Simulation summary

r2SCAN meta-GGA run on Al2CS (space group P-4m2), at 3 GPa finished: lattice parameter a = 3.414 Å, unit cell dimension c = 5.084 Å, theoretical density = 2.747 g cm⁻³, mean NN distance = 2.051 Å, shortest C–neighbor distance in the first coordination shell = 1.958 Å, maximum first-shell bond length around carbon = 1.958 Å
HSE06 hybrid DFT run on Sr3Fe2PbO9 (space group P-3m1) finished: ΔHf = -1.87 eV per atom
MS-B86bl run on tetragonal germanium phosphide (space group I4mm) finished: electronic DOS in a window of about ±0.2 eV centered on the Fermi energy = 0.202 states/eV per atom, mean magnitude of the group velocity on the Fermi surface = 15.08 10⁵ m/s
DD-RSH-CAM run on CsPdO6Cl (space group P312) finished: calculated minimum direct energy gap = 4.885 eV
mBJ+SOC run on hexagonal lithium antimonide finished: calculated VBM–CBM gap = 0.86 eV [observed: band gap = 1.0 eV (hexagonal, n-type)]
HSE06 hybrid DFT run on CsNbCl6 (space group R-3) finished: unit cell dimension c = 9.098 Å, theoretical density = 2.789 g cm⁻³, mean NN distance = 2.525 Å, shortest Nb–neighbor distance in the first coordination shell = 2.355 Å, maximum first-shell bond length around niobium = 2.355 Å
GW (G0W0 from r²SCAN) run on Al6GaP4As3 (space group R3m) finished: calculated minimum direct energy gap = 2.873 eV
LDA (VWN) run on ZrTaMo2 (space group Fm-3m), keeping the ZrTaNb2 lattice finished: electronic DOS in a window of about ±0.2 eV centered on the Fermi energy = 1.350 states/eV per atom, mean magnitude of the group velocity on the Fermi surface = 4.623 10⁵ m/s
HSE06 hybrid DFT run on ordered Sn0.25Ge0.75 (space group P3m1) finished: calculated VBM–CBM gap = 0.00 eV
MACE-MPA-0 (machine-learned potential) run on ordered In0.75Al0.25P0.5Sb0.5 (space group P3m1) finished: ΔHf = -0.16 eV per atom
optB88-vdW run on Ta6NiPt3 (space group Amm2) finished: electronic DOS in a window of about ±0.2 eV centered on the Fermi energy = 0.777 states/eV per atom
SG4 run on Al5Sn (space group Cmmm), keeping the Al5Ge lattice finished: electronic DOS in a window of about ±0.2 eV centered on the Fermi energy = 0.401 states/eV per atom
HSE06 hybrid DFT run on CN (space group Pnnm), under uniaxial strain of +1% in the [010] direction finished: lattice parameter a = 3.900 Å, b-axis lattice constant = 5.315 Å, unit cell dimension c = 2.356 Å, theoretical density = 3.539 g cm⁻³, mean NN distance = 1.423 Å, shortest C–neighbor distance in the first coordination shell = 1.423 Å [observed: CN (Pnnm): a = 3.935 Å (single crystal, synchrotron single-crystal XRD, on the paper's own axes)]
DFT (PBEsol) run on Al2B3As3Sb2 (space group Imm2), at 16 GPa finished: lattice parameter a = 3.350 Å, b-axis lattice constant = 3.605 Å, unit cell dimension c = 27.06 Å, theoretical density = 5.635 g cm⁻³, mean NN distance = 2.111 Å
MACE-MPA-0 (machine-learned potential) run on WRh3 (space group P63/mmc) finished: V/N = 14.4 A^3/atom [observed: volume = 14.00 Å³/atom (diffraction)]
OFR2 run on SrCa2Si (space group P4/mmm) finished: calculated VBM–CBM gap = 0.00 eV